ZrMo4 in I4/m, (100) surface, 7.2 Å film by HSE06 → calculated bandgap 0.00 eV
ordered W₀.₂₅Mo₀.₇₅Ru(112̄0) surface in P6̄m2, #187, 4.1 Å thick film by r2SCAN → calculated bandgap 0.00 eV
YHSe₂ in P2₁/m, #11, atomically thin sheet, N = 2 layers by HSE06+D3 → calculated bandgap 2.65 eV
potassium hexafluorobromate(V) in R3̄m, #166, (112̄0) surface, 3.8 Å thick film by HSE06 → calculated bandgap 5.30 eV
ordered Ba₁.₅Sr₀.₅HfSe₄ in Pm, #6 by GW (G₀W₀@PBE) → calculated bandgap 3.24 eV
KSrSb(101̄0) surface in P6₃/mmc, #194, 15.0 Å thick film by r2SCAN → calculated bandgap 0.00 eV
MnFe2Ni in P4mm by HISS → calculated bandgap 0.00 eV
YTiCu₆ in Pmm2, #25 by HSE06 → calculated bandgap 0.00 eV
RuAl₂(010) surface in Fddd, #70, 8.0 Å thick film by r2SCAN → calculated bandgap 0.00 eV [experimental value: bulk RuAl2 (Fddd): band gap 0.3 eV (polycrystal, 95% dense, Arrhenius fit of resistivity above 500 K)]
PdAuIn2 in P-3m1, (10-10) surface, 7.3 Å film by BLYP → calculated bandgap 0.00 eV
Ti2Mo in I4/mmm, (001) surface, 14.1 Å film by HSE06 → calculated bandgap 0.00 eV
Heusler MnPd₂Sn(110) surface, 6.7 Å thick film by HSE06 → calculated bandgap 0.00 eV